{"formula": "UNi2", "sg": "P63/mmc", "xc": "DFT-r2SCAN", "R at λ = 450 nm [%]": 61, "R at λ = 550 nm [%]": 61, "R at λ = 633 nm [%]": 62, "R at λ = 650 nm [%]": 63}
{"formula": "Ca₂Sb₂O₆(O₂)", "sg": "P1̄", "case": "recoil-free γ-ray resonance absorption by antimony-121", "xc": "DFT-r2SCAN", "Sb Mössbauer shift δ (w.r.t. InSb) [mm/s]": 7.58, "Sb quadrupole coupling constant [mm/s]": 5.12, "Sb-site Vzz [×10²¹ V/m²]": -11.7, "Sb-site field-gradient asymmetry parameter": 0.45}
{"formula": "Rb₃Nb₂S₁₁", "sg": "P2₁/c", "xc": "DFT-HSE06", "calculated bandgap [eV]": 2.37}
{"formula": "Ba₃CeHf₂O₉", "sg": "P3̄m1", "xc": "DFT-r2SCAN", "mean Bader atomic volume of barium [Å³]": 23.3, "mean Bader atomic volume of cerium [Å³]": 14.8, "mean Bader atomic volume of hafnium [Å³]": 9.8, "mean Bader atomic volume of oxygen [Å³]": 14.3}
{"formula": "Y2BiS", "sg": "R-3m", "xc": "r²SCAN+rVV10", "N(EF) with SOC [per eV per atom]": 0.43}
{"formula": "Cu₅Mn₂(PO₄)₄(OH)₂", "sg": "P1̄", "xc": "r²SCAN+U", "atomic volume [Å^3/atom]": 10.6, "expt.": "volume 10.56 Å³/atom (diffraction)"}
{"formula": "Zr₄PN₂", "sg": "Cmcm", "xc": "DFT-r2SCAN", "⟨q_Bader⟩(Zr) [e]": 1.50, "⟨q_Bader⟩(P) [e]": -2.00, "⟨q_Bader⟩(N) [e]": -1.96}
{"formula": "Cd2As2PI", "sg": "C2/c", "xc": "r²SCAN+rVV10", "mean Bader atomic volume of cadmium [Å³]": 20.8, "mean Bader atomic volume of arsenic [Å³]": 24.1, "mean Bader atomic volume of phosphorus [Å³]": 23.1, "mean Bader atomic volume of iodine [Å³]": 40.4}